According to r2SCAN meta-GGA, TaLuBa2O6 (I4/mmm, tetragonal) has a magnetization M of 0.00 μ_B/atom.
At the r2SCAN meta-GGA level, Pt3Ir3Sr2B4 (P6/mmm, hexagonal) shows a density ρ of 13.50 g/cm^3, a cohesion energy of 6.10 eV per atom and an electronic DOS g(E_F) of 0.30 per eV per atom.
According to r2SCAN+U, MnLa2O4 (Cmce, orthorhombic) has a ΔH_f of -3.18 eV per atom.
According to RPBE against the same mixture, Sn2Ag3Y3Se8 (R-3m, rhombohedral) (compare: mixture) has a RPBE reaction energy for formation from the competing phases of 46 meV atom⁻¹.
According to r2SCAN meta-GGA, Zn7Nd2Ca3 (Pbcm, orthorhombic) (remark: 4f levels left out) has a theoretical band gap of 0.00 eV.
At the r2SCAN+U level, CrCoO4 (Cmcm, orthorhombic) shows a magnetization M of 0.00 μ_B/atom.
At the r2SCAN+rVV10 level, TaAg2CsS4 (I-42m, tetragonal) shows a theoretical band gap of 1.14 eV.
At the DFT (PBE) level, Ni7Si4P8 (C2/m, monoclinic) shows a ΔH_f of -0.39 eV per atom.
At the DD-r2SCANH with spin-orbit coupling level, YLaO2I2 (Pmma, orthorhombic) shows a minimum direct energy gap less the fundamental gap with the dielectric-dependent hybrid DD-r²SCANH of 0.00 eV.
At the r2SCAN+rVV10 level, CuMn2RbP2 (P4/nmm, tetragonal) shows a maximum local magnetic moment of 3.75 μ_B, a spontaneous magnetization of 0.00 T and a min(E_non-FM) − E_FM of -472 meV per magnetic atom.
According to DFT (PBE), A15 OsMo3 (Pm-3n, cubic) has a shear modulus μ of 121 GPa and an elastic modulus of 318 GPa.
At the r2SCANh level, MgLiNaSe2 (P3m1, trigonal) shows a theoretical band gap of 3.38 eV.
According to PET-MAD, harmonic (on a structure that the potential relaxed and DFT didn't), BrCl2I (Aem2, orthorhombic) has a lowest zone-center optical phonon frequency (MLIP, imaginary shown as negative) of -39 cm⁻¹, a highest zone-centre mode wavenumber from an ML force field neglecting LO/TO splitting of 360 cm⁻¹, a lowest cell-doubling zone-boundary phonon frequency (MLIP, imaginary modes shown as negative) of -38 cm⁻¹, an imaginary soft-mode frequency from an ML potential (most negative value, 0 if none) of -39 cm⁻¹ and a MLIP maximum phonon frequency of 360 cm⁻¹.
According to r2SCAN+rVV10, IOF3 (Cm, monoclinic) has a magnetization M of 0.00 μ_B/atom.
According to RPBE, the (111) NiVP surface (P4/nmm, tetragonal) has an adsorption energy of atomic hydrogen at the GGA-RPBE level of -0.64 eV.
At the r2SCAN meta-GGA level, FeF3 (Cmmm, orthorhombic) shows a magnetization M of 0.00 μ_B/atom.
According to HSE06 hybrid DFT, Cu2Li10BN5 (R-3m, rhombohedral) has an atomic volume of 9.9 Å³/atom.
At the r2SCAN meta-GGA level, LiLa2AuO6 (P21/c) shows a ΔH_f of -2.30 eV per atom.
At the DFT (PBE) level, Ir3Os3Ta2 (Cmmm, orthorhombic) shows a ΔH_f of -0.42 eV per atom.
At the r2SCAN+D4 level, Sb2OS2 (P21/c) shows a theoretical band gap of 1.56 eV.
Experiment gives Cu2SrO2 (I41/amd) a band gap of 3.3 eV (tetragonal, direct). At the r2SCAN meta-GGA level, Cu2SrO2 (I41/amd, tetragonal) shows a theoretical minimum direct energy gap of 2.12 eV.
In experiments on SiO2 (phase not stated), the band gap is 9.0 eV (indirect). According to GW (G0W0 from r2SCAN), SiO2 (Ama2, orthorhombic) has a theoretical band gap of 9.68 eV.
At the r2SCAN meta-GGA level, ZrUPN2 (P3m1, trigonal) shows a ΔH_f of -1.60 eV per atom.
At the r2SCAN+D4 level, HCl3O (P21, monoclinic) shows a ΔH_f of -0.31 eV per atom.
According to PBE+U, VNbCrO6 (P42nm, tetragonal) has a ΔH_f of -2.64 eV per atom.
According to r2SCAN+rVV10, Pt2HgI6 (C2/m, monoclinic) has a magnetization M of 0.00 μ_B/atom.
According to r2SCAN meta-GGA, ZnPb2TeO6 (C2/m, monoclinic) has a ΔH_f of -1.30 eV per atom.
At the r2SCAN+U fit to orders level, Ni2PO4F (I41/amd, tetragonal) (transition: Néel) shows a MFA antiferromagnetic transition temperature T_N by energy-mapping analysis of 51 K, a θ_CW (fit to energies of magnetic configurations) of -27 K, a magnon bandwidth W from a fit to the energies of magnetic configurations of 19 meV and a spin-wave velocity v_sw from exchange constants fitted to different magnetic orders of 4.8 km/s.
In the lab, Pd (Fm-3m) shows a cohesive energy of 90.1 kcal/mol (298 K). In the lab, Pd (cubic, Fm-3m) shows a density of 12 g/cm³ (293 K). At the DFT (PBE) level, Pd (no spin) shows a density ρ of 11.53 g/cm^3, a cohesion energy of 3.71 eV per atom and an electronic DOS g(E_F) of 2.57 per eV per atom.
When AgSbTe2 (P4/mmm) is measured, the volume is 27.91 Å³/atom (293 K, diffraction). According to r2SCAN meta-GGA, L11 AgSbTe2 has an atomic volume of 28.4 Å³/atom.
At the r2SCAN meta-GGA level, the (111) ReMoB surface (Fmmm, orthorhombic) shows a workfunction of 4.39 eV.
Experiment gives LaOI (P4/nmm) a volume of 26.12 Å³/atom (diffraction). According to DFT (PBE), PbFCl-type LaOI has an atomic volume of 29.9 Å³/atom.